First-principles data

| formula | space group | case | theory | remark | result | expt. |
|---|---|---|---|---|---|---|
| tetragonal AgHg2InTe4 | I-42m, #121 | - | GGA-PBEsol | without LO-TO splitting | top zone-centre optical mode 161 cm⁻¹ | - |
| α-vanadium(V) oxide | Pmmn, #59 | +1.5% biaxial strain parallel to (100) | r²SCAN | - | volume 13 Å³/atom | unstrained V2O5 (Pmmn): volume 12.91 Å³/atom (diffraction) |
| monoclinic MgCd3S2Te2 | Pm, #6 | - | PET-OMAD-S (machine-learned potential) | - | frequency of the lowest Γ-point optical mode (negative values denote imaginary frequencies) 26.22 cm⁻¹ | - |
| tetragonal K4Li4Se3S | I4mm, #107 | - | GGA-PBEsol | - | low-frequency dielectric constant 8 | - |
| tetragonal Au2InAlTe4 | I-4, #82 | - | r²SCAN | without LO-TO splitting | top zone-centre optical mode 291 cm⁻¹ | - |
| trigonal SrMg2N2 | P-3m1, #164 | -1% biaxial strain parallel to (0001) | r²SCAN | - | cell parameter a 3.574 Å; c 6.382 Å; mass density 3.863 g cm⁻³; mean NN distance 2.258 Å; shortest N–neighbor distance in the first coordination shell 2.139 Å; largest N–ligand distance in the first coordination shell 2.232 Å | unstrained SrMg2N2 (P-3m1): a = 3.622, c = 6.359 Å |
| cubic MoCo3 | Pm-3m, #221 | - | HSE | doubtful | theoretical VBM–CBM gap 0.0 eV | - |
| monoclinic AlB3N4 | Cm, #8 | +0.8% [100] uniaxial strain | r2SCAN+rVV10 | - | largest B–ligand distance in the first coordination shell 1.475 Å; strain averaged over the two transverse directions -0.044 % | - |